In the lab, undoped KZn2BO3Br2 (R32) shows an optical gap of 5.93 eV (UV absorption). Within LDA, As_O in KZn2BO3Br2 (R32) (1 out of 12) is found to have a theoretical largest eigenvalue gap in the neighborhood of the Fermi level of 1.658 eV and a theoretical energy gap between occupied and unoccupied states of 0.452 eV.
Within HSEsol, CoCu2(001) (P2/m) (6.2-Å-thick slab) (remark: doubtful: it includes the strain energy of another functional's geometry) is found to have a γ_surf of 1.82 J/m².
Within HSE06, RbSbTe2(11-20) (R3m) (4.4-Å-thick slab) is found to have a VBM depth below vacuum of 4.48 eV.
Within WC, Ti2Ni3Si4(110) (Cmce) (7.0-Å-thick slab) (remark: doubtful: it includes the strain energy of another functional's geometry) is found to have a γ_surf of 2.19 J/m².